compound & symmetry & theory & volume [Å³/atom] & lab value \\
\hline
triclinic Cs2CrS2 & P-1 & r²SCAN & 32.5 & - \\
tetragonal CaCo2Ge2 & I4/mmm & r²SCAN & 15.9 & - \\
cubic Co2VAl & Fm-3m & r²SCAN+rVV10 & 11.6 & - \\
tetragonal Ca3MgSe4 & I4/mmm & HSE06 & 24.9 & - \\
hexagonal LuCo3Ni2 & P6/mmm & r²SCAN & 13.3 & - \\
orthorhombic CuNiCl3 & Cmcm & GGA-PBE & 26.6 & - \\
cubic NaLiS & P213 & r²SCAN & 20.5 & - \\
monoclinic AgNiF4 & P21/c & r²SCAN+U & 12.6 & - \\
orthorhombic Li2BeSiO4 & Pmn21 & r²SCAN & 8.7 & Li2BeSiO4 (Pc): volume 8.88 Å³/atom (diffraction) \\
monoclinic C4O2NCl3 & P21 & r²SCAN+D4 & 18.5 & - \\
triclinic CsHP2O6 & P1 & r²SCAN & 16.8 & - \\
LiGaO2 & Pna21 & r²SCANh & 10.6 & volume 10.75 Å³/atom (diffraction) \\